Simulation summary

At the HSE06 level, Mg5ZnS4Te2 in P3m1 shows a computed minimum direct energy gap of 1.733 eV and a hole eff. mass (directional harmonic avg.) of 0.472 m0.
At the HSE06 level, In₃Al₂P₃As₂ in R3m shows a computed minimum direct energy gap of 1.528 eV.
According to GW (G0W0 from r2SCAN), Bi4Te4SeS in P2/m (-2.25% uniaxial strain along [010]) has a computed minimum direct energy gap of 0.769 eV.
At the LDA level, C₆H₂F₄O₂ in P2₁/c ((010)-plane biaxial strain: +3%, cell clamped out of plane) shows a computed minimum direct energy gap of 3.268 eV.
At the HSE06 level, AuCd2AlTe4 in I-42m shows a computed minimum direct energy gap of 1.269 eV and a hole eff. mass (directional harmonic avg.) of 0.267 m0.
At the evGW0@r2SCAN level, Ga₂Se₂Te in I4₁md (biaxial ε_∥ = -0.75%, (001) plane) shows a computed minimum direct energy gap of 3.156 eV.
According to HSE06, Ga6AlN2As5 in Cm (on the lattice of Ga6AlN2P5) has a computed minimum direct energy gap of 1.274 eV.
According to PBEsol, Ag₂SiS₃ in P2₁/c has a computed minimum direct energy gap of 1.506 eV.
According to r²SCAN, Al₃GaN₄ in Pm-3m has a computed minimum direct energy gap of 2.688 eV. As measured, Al3GaN4 (alloy, P63mc) has a band gap of 5.2 eV (film, doped, 295 K, photoluminescence).
According to HSE06, In3Al2Ga2P2As5 in Cm has a computed minimum direct energy gap of 1.468 eV.
According to mBJ, Sr₂Sc₂O₅ in P4/mmm (-2% strain applied along the [100] axis) has a computed minimum direct energy gap of 4.077 eV.
At the DD-PBE0 level, BrF₅ in Cmc2₁ shows a computed minimum direct energy gap of 8.429 eV.